{"formula": "In3Au5O4", "sg": "C2/m", "xc": "PBE+D4", "E_f [eV atom⁻¹]": -0.15}
{"formula": "tetragonal CrMoO5", "sg": "No. 85", "xc": "r²SCAN", "net magnetization [Bohr magnetons per atom]": 0.29}
{"formula": "K2PtCl6-type rubidium hexachlorotitanate", "xc": "HSEsol", "computed electronic band gap [eV]": 3.46}
{"formula": "1T-tantalum disulfide", "case": "at 8 GPa", "xc": "PBE+D3(BJ)", "density of electronic states g(E) within roughly 0.2 eV on either side of the Fermi level [states/eV per atom]": 0.404, "mean carrier speed at the Fermi energy [10⁵ m/s]": 6.404, "ħω_p (directional average) [eV]": 5.341, "bare in-plane plasma frequency ωp,ab [eV]": 5.995, "unscreened plasma frequency along c [eV]": 3.704, "(ρλ)_avg over directions [10⁻¹⁶ Ω m²]": 11.71, "measured": "TaS2 (P63/mmc) at ambient pressure: plasma energy = 2.98 eV (single crystal, in the basal plane, in-plane reflectivity)"}
{"formula": "monoclinic Ge4SSe2Te", "sg": "No. 6", "xc": "rev-vdW-DF2", "remark": "doubtful: the k-points may have missed a band edge, or a crossing of bands", "average electron effective mass [m_e]": 0.27}
{"formula": "rhombohedral HgPbTe2", "sg": "No. 160", "case": "+3.6% biaxial strain in the (0001) plane, other dimensions held", "xc": "HSE06@PBE", "computed electronic band gap [eV]": 0.56}
{"formula": "trigonal BaCCd2Se", "sg": "No. 156", "case": "+1% biaxial strain in the (0001) plane", "xc": "PBE", "out-of-plane strain ε⊥ for the (0001) orientation [%]": -0.688}
{"formula": "monoclinic GeN4Si2", "sg": "No. 6", "case": "-2.25% biaxial strain in the (010) plane, other dimensions held", "xc": "GLLB-SC", "computed smallest direct gap [eV]": 6.091}